Calculated properties

| crystal | symmetry | case | theory | remark | result | lab value |
|---|---|---|---|---|---|---|
| fluorite CaF2 | - | -1% biaxial strain in the (001) plane | PBEsol | - | calculated minimum direct energy gap 7.230 eV | unstrained CaF2 (Fm-3m): smallest direct gap 12.1 eV (far-UV reflectance) |
| GeO8SiSn2 | No. 65 | -0.75% uniaxial strain along [010] | rigid-ion Morse (force field) | - | total energy per atom referenced to zero strain 0.896 meV/atom; axial stress under uniaxial loading (tensile positive) -3.732 GPa | - |
| cubic perovskite HfO3Pb | - | - | PBE | - | formation energy per atom -2.5 eV/atom | - |
| O6RuSnSr2 | No. 87 | - | r²SCAN | not the ground state | maximum local spin moment 1.126 μB | - |